Computed values

* Cu3Au-type Pt$_{3}$Ti, Be$_{Pt}$, 1 of 24 replaced: TM density of states N(E) averaged over approximately E$_{F}$ ± 0.4 eV 0.874 states/eV per atom
* Al$_{9}$Mo$_{2}$Pt in R3, neutral Al$_{Mo}$ (next to 9 Al and 3 Pt), supercell size: 48 atoms, reference: pure elements: DFT (PBEsol) defect formation energy -0.70 eV
* Sn2TiO4 in P42/mbc, Pt substituting for Sn, 1 in 8: vdW-DF-C09 calculated widest band gap in the vicinity of the Fermi level 0.916 eV, calculated occupied-unoccupied gap 0.109 eV [experiment: undoped Sn2TiO4 (P42/mbc): band gap 1.5 eV (powder, surface photovoltage spectroscopy)]
* AuGeLa$_{2}$ in Fm$\bar{3}$m, (110)-oriented surface, 5.3 Å slab: r2SCAN+SOC (remark: doubtful: it includes the strain energy of another functional's geometry) surface energy 0.78 J m-2